First-principles data

[DFT-r2SCAN] Zn2C [P63/mmc]: ρ = 5.666 g/cc, mean nearest-neighbour distance = 2.123 Å, a-axis length = 3.372 Å, length of lattice vector c = 8.498 Å, average distance from the Zn site to its 3 nearest neighbors = 2.123 Å
[DFT-r2SCAN] mercuric telluride [F-43m, #216], +3% [111] uniaxial strain: V/N = 36.1 Å3/atom [experiment: unstrained HgTe (F-43m): volume = 33.50 Å³/atom (diffraction)]